DFT results

In the lab, CoSi2 (Fm-3m) shows a Young's modulus of 160 GPa, a C11 of 225 GPa (single crystal, 298 K, ultrasonic), a C12 of 138 GPa (single crystal, 298 K, ultrasonic) and a C44 of 84 GPa (single crystal, 298 K, ultrasonic). GFN1-xTB (tight binding) predicts that fluorite-type cobalt disilicide in Fm-3m, #225 has a G_Hill of 42.27 GPa, an aggregate Young's modulus Y (VRH) of 117.3 GPa, an elastic stiffness constant C11 of 215.9 GPa, an elastic stiffness constant C12 of 152.6 GPa and an elastic stiffness constant C44 of 51.27 GPa. PBE gives LiCa4GaAs4 in Cm, #8 a volume per atom of 24.5 Å3/atom. GFN1-xTB (tight binding) gives GeSi4C4Sn in Imm2, #44 (remark: without LO-TO splitting) a top zone-centre optical mode of 766 1/cm. PBEsol gives Ni3Cu3Sn2 in Pmm2, #25 (+1% uniaxial strain parallel to [001]) a longest Ni–neighbour distance in the first coordination sphere of 2.804 Å and an average lateral strain of -0.363 %. PBEsol predicts that tin antimonide (SnSb) in Pmna, #53 (-3% (001) biaxial strain, out-of-plane dimension fixed) has an average in-plane normal stress (+ tensile, − compressive) of -4.456 GPa. SevenNet-l3i5 (machine-learned potential) gives Co4NiGe10 in I4/mmm, #139 a minimum optical phonon frequency ω_min at the Γ point (imaginary modes negative) of 39.61 1/cm. PBEsol predicts that MoReS4 in P-6m2, #187 (at 2 GPa) has a D(E) averaged from about 0.2 eV below to about 0.2 eV above E_F of 0.509 states/eV per atom. PBE gives WNb2SnS8 in C2/m, #12 a volume per atom of 21.9 Å3/atom. PBEsol predicts that CrNbN2 in P-6m2, #187 ((10-10)-layered antiferromagnetic order) (remark: doubtful) has a total magnetic moment per atom of 0.00 μB/atom. PW91 predicts that V3Sn in P6_3/mmc, #194 (keeping the Ti3Sn lattice) has a D(E) averaged from about 0.2 eV below to about 0.2 eV above E_F of 1.430 states/eV per atom. PET-MAD-S 1.6 (machine-learned potential) gives Pb2MgSe2Te in P-3m1, #164 (+2.4% [0001] uniaxial strain, lateral dimensions fixed) a minimum optical phonon frequency ω_min at the Γ point (imaginary modes negative) of 32.68 1/cm. Experiment gives VC (Fm-3m) a volume of 9.14 Å³/atom (diffraction). SCAN predicts that rock-salt VC in Fm-3m has a volume per atom of 8.9 Å3/atom. LDA predicts that AlB3N3P in Imm2 has an electron effective mass m* of 0.54 m_0. r²SCAN predicts that GeC2O6 in C222 has a formation energy from the elements of -0.98 eV atom⁻¹. PBEsol gives cementite-type tricobalt carbide (-3.6% uniaxial strain parallel to [100]) a calculated VBM–CBM gap of 0.00 eV. PBE gives BaMnPbBi in Imm2, #44 a total magnetic moment per atom of 0.02 μB/atom. vdW-DF2 gives W3SnSe5Te3 in Pm, #6 (-4.5% [010] uniaxial strain, lateral dimensions fixed) a D(E) averaged from about 0.4 eV below to about 0.4 eV above E_F of 0.269 states/eV per atom. PBE gives Ti3Nb in I4/mmm a formation energy from the elements of 0.08 eV atom⁻¹. PBEsol predicts that HfW4NbC6 in P3m1, #156 has a formation energy from the elements of -0.16 eV atom⁻¹. PBEsol predicts that ilmenite-type ZnSnO3 in R-3 (remark: doubtful: it includes the strain energy of another functional's geometry) has a formation energy from the elements of -1.55 eV atom⁻¹. GLLB-SC predicts that TaNbO5 in Cm, #8 (-2.25% (001) biaxial strain, out-of-plane dimension fixed) has an electron effective mass m* of 1.02 m_0. As measured, Mn (I-43m) at ambient pressure has an ordered moment of 1.7 μB (for Mn). PBE gives Mn in Fmmm (at 5 GPa) a D(E) averaged from about 0.4 eV below to about 0.4 eV above E_F of 1.648 states/eV per atom and a maximum local spin moment of 1.326 μ_B. PET-OMat-S (machine-learned potential) predicts that PdNi9Al2 in P4/mmm, #123 ((001) biaxial strain, ε = -3%) has an E_strain of 15.58 meV/atom and an average in-plane normal stress (+ tensile, − compressive) of -7.871 GPa. r²SCAN predicts that SnGe3Se4 in C2/m (+1% biaxial strain in the (001) plane) has an E_strain of 1.394 meV/atom and an average in-plane normal stress (+ tensile, − compressive) of 1.025 GPa.